MoAlSi (P3_212); DFT (r2SCAN); volume 14.2 Å³/atom
TiNbVW (F-43m), at 4.5 GPa; DFT (PBEsol); volume 15.2 Å³/atom
RuNO2F6 (Cmmm), at 6 GPa; r2SCAN+D3(BJ); volume 10.9 Å³/atom
BaCuAs (P6_3/mmc); PET-OMAD-S (machine-learned potential); volume 24.4 Å³/atom
CsGeSb (P3m1); MACE-MPA-0 (machine-learned potential); volume 35.9 Å³/atom
ordered Cd0.75Zn0.25S0.75Se0.25 (Pm); DFT (r2SCAN); volume 24.6 Å³/atom
Ca3STe2 (P-3m1); DFT (r2SCAN); volume 29.1 Å³/atom
AgZn2InSe4 (I-42m); SevenNet-0 (machine-learned potential); volume 26.3 Å³/atom
ScZn2Al3 (P6/mmm); DFT (PBEsol); volume 17.0 Å³/atom
TiSiO4 (I41/amd); rigid-ion Morse (force field) (remark: doubtful: it relaxed to a cell whose proportions differ from the given one's by over 8%); volume 10.2 Å³/atom
MoN (Pnma); DFT (r2SCAN); volume 10.1 Å³/atom [experiment: MoN (P63mc): volume = 10.01 Å³/atom (diffraction)]
Ag4Au2TaNbS8 (P-4m2), -2% biaxial strain in the (001) plane; SevenNet-0+D3(BJ) (machine-learned potential); volume 25.3 Å³/atom
TlPS2Se2 (P1); DFT (r2SCAN); volume 27.8 Å³/atom
In (P6_3/mmc), started as P63/mmc; PET-OMAD-S (machine-learned potential); volume 25.6 Å³/atom [experiment: In (I4/mmm): volume = 26.14 Å³/atom (diffraction)]
BaSrSbF (P4/nmm); DFT (r2SCAN); volume 32.1 Å³/atom
Ir5Al4Ge (P4/mmm); DFT (PBEsol); volume 13.6 Å³/atom